Computed values

Compound, Symmetry, experimental value, Theory, V/N [Å³ per atom]
UNiGa, P-62m, volume = 17.32 Å³/atom (diffraction), r2SCAN, 17.3
Cu8NiV7O32 (copper nickel vanadium oxide), Cm, -, r²SCAN+U+rVV10, 10.5
Y2Ir3Si5 (yttrium iridium silicide), Ibam, -, r2SCAN, 16.5
Ti4SnO10 (titanium tin oxide), Cmmm, -, r2SCAN, 10.7